Calculated properties

DFT-LDA run on GaB2As3 (P3m1, no. 156) finished: cell volume per atom = 16.1 A^3/atom
DFT (PBEsol) run on ordered GaP0.5As0.5 (P3m1, no. 156), +2.4% biaxial strain in the (0001) plane finished: cell volume per atom = 22.2 A^3/atom
DFT (PBEsol) run on CdZn2O3 (Imm2, no. 44), +3% biaxial strain in the (001) plane finished: cell volume per atom = 13.2 A^3/atom
PET-OMAD-S (machine-learned potential) run on ordered In0.5Ga0.5Sb (P3m1, no. 156) finished: cell volume per atom = 31.6 A^3/atom
PET-OMat-S (machine-learned potential) run on ordered Al0.4Ga0.6P (I-4m2, no. 119) finished: cell volume per atom = 20.9 A^3/atom
DFT (PBE) run on NaAgBrI (R3m, no. 160) finished: cell volume per atom = 29.4 A^3/atom
rev-vdW-DF2 run on CdGeS2 (I4/mcm, no. 140), +2.4% biaxial strain in the (001) plane finished: cell volume per atom = 27.1 A^3/atom
WC run on RuNiAl2 (P4/mmm, no. 123) finished: cell volume per atom = 12.6 A^3/atom
DFT (PBE) run on ordered FeGe0.25Si0.75 (R3, no. 146), +2% biaxial strain in the (0001) plane finished: cell volume per atom = 11.8 A^3/atom
PET-OMAD-S (machine-learned potential) run on FeSi-type PtAl finished: cell volume per atom = 14.4 A^3/atom
PET-OMat-S (machine-learned potential) run on manganese metatitanate-II finished: cell volume per atom = 11.1 A^3/atom; vs experiment: MnTiO3 (R-3): volume 10.89 Å³/atom (diffraction)
DFT (PBEsol) run on WMo7Ir5Pt3 (Pm, no. 6), +2% uniaxial strain along [001] finished: cell volume per atom = 14.8 A^3/atom
r2SCAN meta-GGA run on Al2Cu (P-3m1, no. 164) finished: cell volume per atom = 14.3 A^3/atom; vs experiment: Al2Cu (I4/mcm): volume 14.96 Å³/atom (diffraction)
DFT (PBEsol) run on ScTaO4 (scandium orthotantalate) (P-4m2, no. 115) finished: cell volume per atom = 10.3 A^3/atom
PET-MAD-S 1.6 (machine-learned potential) run on ordered GaP0.75As0.25 (Amm2, no. 38) finished: cell volume per atom = 20.8 A^3/atom
PET-OMAD-S (machine-learned potential) run on antifluorite Li2Te (Fm-3m) finished: cell volume per atom = 22.3 A^3/atom; vs experiment: volume 22.93 Å³/atom (diffraction)
PET-MAD-S 1.6+D3(BJ) (machine-learned potential) run on Al2TaNbO8 (Cm), -1% biaxial strain in the (001) plane finished: cell volume per atom = 11.7 A^3/atom
r2SCAN meta-GGA run on ZnIn2SnO6 (P-6m2, no. 187), at 15 GPa finished: cell volume per atom = 11.8 A^3/atom
DFT-LDA run on Ni2AgAl (Fm-3m) finished: cell volume per atom = 12.2 A^3/atom
PET-OMat-S (machine-learned potential) run on FePd3Cu3Al (P-4m2, no. 115) finished: cell volume per atom = 13.5 A^3/atom
PET-OMat-S (machine-learned potential) run on In2Ga2SbAs3 (R3m, no. 160) finished: cell volume per atom = 28.4 A^3/atom
DFT (PBEsol) run on NaIF2 (R-3m, no. 166) finished: cell volume per atom = 22.4 A^3/atom
DFT (PBEsol) run on SrCuSb (P6_3/mmc, no. 194), +2% biaxial strain in the (0001) plane finished: cell volume per atom = 25.7 A^3/atom
PET-MAD-S 1.6 (machine-learned potential) run on Ge4Si3 (R3m, no. 160), -2.4% biaxial strain in the (0001) plane finished: cell volume per atom = 20.8 A^3/atom